Calculated properties

Formula & Symmetry & System & Functional & Remark & Result & measured \\
\hline
Ba2LaNbO6 & R-3 & -0.8% biaxial strain in the (0001) plane & PBEsol & - & volume 15.7 Å³ per atom & unstrained Ba2LaNbO6 (C2/m): volume 16.10 Å³/atom (diffraction) \\
Sr2AlVO6 & Fm-3m & - & AM05 & - & volume 10.9 Å³ per atom & - \\
InGa2P2As & #119 & +2.4% isotropic strain within the (001) plane & r2SCAN & - & calculated band gap 0.93 eV & - \\
sodium hexafluoroarsenate & #148 & - & PBEsol & - & elastic constant C33 25.74 GPa; elastic constant C44 15.57 GPa; Poisson's ratio (Hill average) 0.151; longitudinal speed of sound in a polycrystal 2.566 km/s; transverse speed of sound in a polycrystal 1.645 km/s; elastic Debye temperature 221.9 K & - \\
NiCoO2 & R-3m & +1.2% biaxial strain in the (0001) plane & HSE06 & - & lowest optical phonon at the zone centre (negative if imaginary) 202.6 cm⁻¹ & - \\
La4Se3O4 & #38 & -1.6% isotropic strain within the (010) plane & PBEsol & - & energy relative to the unstrained cell 5.059 meV/atom; mean in-plane stress, positive in tension -2.548 GPa & - \\
AlSbSiS & #156 & - & MACE-MPA-0+D3(BJ) (machine-learned potential) & - & lowest optical phonon at the zone centre (negative if imaginary) 63.03 cm⁻¹ & - \\
cubic diamond (carbon) & - & +2.4% strain applied along the [111] axis & r2SCAN & - & lowest optical phonon at the zone centre (negative if imaginary) 1249 cm⁻¹; mean electronic relative permittivity 5.835; long-wavelength refractive index (mean over directions) 2.416; birefringence (extraordinary less ordinary index) 0.073 & unstrained C (diamond, Fd-3m): electronic permittivity 5.76, refractive index 2.419 (visible); unstrained C (graphite, P63/mmc): size of the birefringence 0.5 (single crystal) \\
Ta3In & #123 & -1.2% isotropic strain within the (100) plane & HSE06 & - & calculated band gap 0.00 eV & - \\
FrAgF5 & #12 & +2% isotropic strain within the (010) plane & r2SCAN & - & density of states within about 0.2 eV of the Fermi level 0.074 states/eV per atom; energy relative to the unstrained cell 1.759 meV/atom; mean in-plane stress, positive in tension 0.708 GPa & - \\
BaIrGe & P4/nmm & +3% biaxial strain in the (001) plane & SevenNet-0 (machine-learned potential) & doubtful: it relaxed to a cell whose proportions differ from the given one's by over 8% & energy relative to the unstrained cell 6.117 meV/atom; mean in-plane stress, positive in tension 1.213 GPa & - \\
GaAl2N3 & #164 & - & PET-OMAD-S (machine-learned potential) & - & volume 8.7 Å³ per atom & - \\